Computed values

| formula | space group | case | functional | remark | result | expt. |
|---|---|---|---|---|---|---|
| GeZrO₄ | P4̄m2 | - | DFT-PBEsol | doubtful: it includes the strain energy of another functional's geometry | formation enthalpy -2.39 eV atom⁻¹ | - |
| MoTe₂ | - | two-dimensional structure, uniaxially strained by +6% along a shortest lattice vector | LDA (VWN) | doubtful | near-Fermi-level density of states (DOS, window half-width ≈ 0.2 eV) 0.154 states/eV per atom | - |
| IrPdSi2 | Pmn21 | +1.5% biaxial strain in the (001) plane | DFT-r2SCAN | - | maximum distance from Ir to its first-shell neighbors 2.975 Å; strain perpendicular to the (001) plane -1.255 % | - |
| MoCSi | I4mm | (001) in-plane biaxial strain of -0.8% | DFT-PBEsol | - | lowest Γ-point phonon frequency excluding acoustic modes (imaginary reported as negative) 103.5 cm⁻¹ | - |
| InAl₅N₆ | Cm | - | DFT-PBEsol | - | me* 0.28 m₀ | - |
| HfSTe | - | two-dimensional structure, strained -0.5% along both in-plane axes | MACE-MPA-0 (machine-learned potential) | without LO-TO splitting | highest Γ-point phonon frequency 268 cm⁻¹ | - |
| cubic perovskite BaZrO₃ | - | under biaxial strain of +2.4% in the (110) plane, other dimensions fixed | GW (G0W0 from PBE) | - | calculated bandgap energy 4.24 eV | unstrained BaZrO3 (cubic perovskite, Pm-3m): band gap = 4.8 eV (powder, UV-visible spectroscopy) |
| FeCoMnNi | Pmmm | - | DFT-PBE | - | near-Fermi-level density of states (DOS, window half-width ≈ 0.2 eV) 1.341 states/eV per atom; mean Fermi velocity ⟨vF⟩ 2.606 10⁵ m/s; spin polarization near the Fermi level 37.22 %; maximum local spin moment 1.658 μB | - |
| antifluorite Mg₂Sn | - | at a pressure of 2 GPa | DFT-PBE | - | atomic volume 25.2 Å^3/atom | Mg2Sn (Fm-3m) at ambient pressure: volume = 25.73 Å³/atom (diffraction) |
| PbBr₂ | P4₂/mnm | - | HSE06@PBE | - | calculated bandgap energy 3.23 eV | PbBr2 (Pnma): band gap = 4.1 eV (8 K, two-photon excitation spectroscopy) |
| Au₂BiScO₄ | P3̄m1 | lattice fixed to that of Au₂BiGaO₄ | vdW-DF-cx | - | me* 0.41 m₀ | - |
| Al₂TeSe | R3m | - | optB88-vdW | - | atomic volume 29.3 Å^3/atom | - |